Simulation summary

galena (PbS) [Fm-3m], (110) surface, 12.5 Å film
functional: DFT (r2SCAN)
electron affinity: 3.3 eV
measured: PbS (Fm-3m): electron affinity = 4.6 eV (300 K)

tetragonal lithium tetraselenophosphate [I-42m], point defect Pb_Li (site 2 of 2), 1 in 12
functional: PBE+D3(BJ)
theoretical widest band gap in the vicinity of the Fermi level: 0.715 eV
theoretical electronic gap between occupied and empty levels: 0.000 eV

monoclinic B2Ba2CaO6 [C2/m]
functional: DFT (PBEsol)
cell parameter a: 9.676 Å
unit cell dimension b: 5.435 Å
c: 6.609 Å
density ρ: 4.762 g/cc
mean nearest-neighbour distance: 1.723 Å
∠(a, c) of the conventional cell: 119.8 deg
measured: a = 9.636, b = 5.432, c = 6.635 Å (crystal structure determination by diffraction, on the paper's own axes)

hexagonal bismuth telluride chloride [P6_3mc], 2D sheet, 2 layers
functional: r2SCAN+D3(BJ)
m_e*: 0.18 mₑ